Zr2MgC (R-3m) | PET-OMAD-S (machine-learned potential) | B0: 77 GPa
MgBaBO3F (P-6) | DFT (r2SCAN) | lowest optical phonon frequency at Γ (imaginary shown as negative): 134.7 cm^-1 | average high-frequency dielectric constant: 2.706 | static refractive index n(0) averaged over directions: 1.645 | birefringence Δn (ne − no): -0.025
In3Ga2As4Bi (R3m) | DFT-PBEsol | mean density of states in a window of roughly ±0.2 eV centred on EF: 0.115 states/eV per atom | G_VRH: 21.59 GPa | Hill Young's modulus EH: 56.99 GPa | elastic modulus C11: 84.71 GPa | elastic modulus C12: 37.06 GPa | elastic modulus C13: 33.67 GPa
W2B (I4/mcm), -1.5% biaxial strain in the (110) plane | DFT (r2SCAN) | mean density of states in a window of roughly ±0.2 eV centred on EF: 0.526 states/eV per atom | energy relative to the unstrained structure: 11.31 meV atom⁻¹ | mean in-plane stress (negative in compression): -10.37 GPa
WNb2ZrP4 (Pmm2) | DFT (r2SCAN) | enthalpy of formation: -1.0 eV/atom
CuRbTe (P-6m2) | PET-OMat-S (machine-learned potential) (remark: without LO-TO splitting) | maximum zone-center phonon frequency (no LO-TO splitting): 155 cm^-1
SrPb2Br5Cl (Cm) | DFT (r2SCAN) | atomic volume: 35 Å3/atom
ZnPdHfSi2 (I-4m2) | hybrid DFT (HSE06) | calculated E_gap: 0.0 eV
HfTiNi6 (P-6m2) | DFT-PBEsol (remark: doubtful: the average over energy may be far from the value at the Fermi level itself, and can even change the other way) | mean density of states in a window of roughly ±0.2 eV centred on EF: 0.301 states/eV per atom
Heusler ScCu2In (Fm-3m), +2% biaxial strain in the (001) plane, other dimensions held | DFT (r2SCAN) | mean NN distance: 2.791 Å | shortest center-to-vertex distance in the In coordination polyhedron: 2.791 Å | maximum distance from In to its first-shell neighbors: 2.791 Å
Rb3NbO4 (Imm2) | AM05 | electron band mass: 0.58 m_0
FeMn2CoAl2 (I4/mmm) | WC | mean density of states in a window of roughly ±0.4 eV centred on EF: 1.014 states/eV per atom | spin polarisation of the electronic states near the Fermi level: -35.37 % | highest spin magnetic moment among all atomic sites: 2.683 Bohr magnetons
SnSi4Ge2C (Cm), (001) in-plane biaxial strain of -1.5% | GFN1-xTB (tight binding) (remark: without LO-TO splitting) | maximum zone-center phonon frequency (no LO-TO splitting): 639 cm^-1
CaMo2O4 (I41/amd), +3.6% uniaxial strain along [100], other dimensions held | DFT-PBEsol | net magnetic moment μ: 0.0 μB per atom
ScHOSe (P2_1/m) | MACE-MPA-0+D3(BJ) (machine-learned potential) | enthalpy of formation: -2.0 eV/atom
Ag2SiS3 (Cc), -1% uniaxial strain along [010] | DFT-PBEsol (remark: doubtful) | average high-frequency dielectric constant: 7.628 | static refractive index n(0) averaged over directions: 2.762
In4As2PSb (I-4), (001) in-plane biaxial strain of -1% | r²SCAN+D4 | atomic volume: 29 Å3/atom
BaPbCl4 (P4/mmm) | SevenNet-0 (machine-learned potential) | enthalpy of formation: -2.0 eV/atom
zinc-blende SiGe, under 4.5 GPa | DFT (r2SCAN) | atomic volume: 20 Å3/atom
NbTi2Sb (Ama2) | DFT (LDA) (remark: doubtful: it includes the strain energy of another functional's geometry) | enthalpy of formation: -0.4 eV/atom
Ca2NH (P-3m1) | r²SCAN+D3(BJ) | atomic volume: 16 Å3/atom; vs measured: Ca2NH (Fd-3m): volume 16.28 Å³/atom (293 K, diffraction)
LiZrPdGa (I-4m2) | DFT (r2SCAN) | highest Gamma-point phonon wavenumber of the calculated cell: 405.2 cm^-1
Au4Nb (C2/m) | DFT-PBEsol | shear sound speed (polycrystalline): 1.355 km/s | elastic Debye temperature θD: 178.3 K
ZrTa2W (P4/mmm) | PET-OMat-S (machine-learned potential) (remark: without LO-TO splitting) | maximum zone-center phonon frequency (no LO-TO splitting): 178 cm^-1